Simulation summary

Task: estimate the optB86b-vdW result for cubic Laves phase ytterbium dialuminide.
Answer: formation energy -0.45 eV per atom

Task: estimate the r²SCAN+D3 result for zinc selenide.
Answer: formation energy -0.83 eV per atom
In the lab, it shows a formation enthalpy of -163 kJ/mol, or -0.8447 eV/atom (298 K).

Task: estimate the PBE0 result for beta-silver telluride.
Answer: calculated least direct gap 0.56 eV

Q: What does GGA-PBEsol give for UAs2 (P4/nmm) (remark: in its own antiferromagnetic order)?
A: The net magnetic moment is 0.00 μB per atom.

Task: estimate the revTPSS result for monoclinic Pb$_{7}$Bi$_{4}$Se$_{13}$ (C2/m, No. 12).
Answer: formation energy -0.49 eV per atom

Q: What does B3LYP give for cubic GdPd$_{3}$ (Pm$\bar{3}$m, No. 221)?
A: The volume is 18.4 Å³ per atom.
In experiments on it, the volume is 16.98 Å³/atom (diffraction).

Task: estimate the r²SCAN+D3 result for titanium nitride.
Answer: net magnetic moment 0.00 μB per atom

Q: What does HSEsol give for tetragonal BaMn$_{2}$P$_{2}$ (I4/mmm, No. 139)?
A: The formation energy is -1.03 eV per atom.